First-principles data

KGaSnSe₄ (I222, no. 23)
functional: HSE06
cell volume per atom: 33.1 Å^3/atom

C15 HfV2 (Fd-3m)
functional: PBEsol
cell volume per atom: 15.7 Å^3/atom
experiment: volume = 16.87 Å³/atom (diffraction)

PrB₆ (Pm3̄m, no. 221)
functional: r2SCAN+D3
cell volume per atom: 10.0 Å^3/atom
experiment: volume = 10.00 Å³/atom (diffraction)

spherocobaltite (CoCO₃)
functional: r2SCAN+U, at 300 K with vibrations
cell volume per atom: 9.5 Å^3/atom
experiment: volume = 9.37 Å³/atom (diffraction)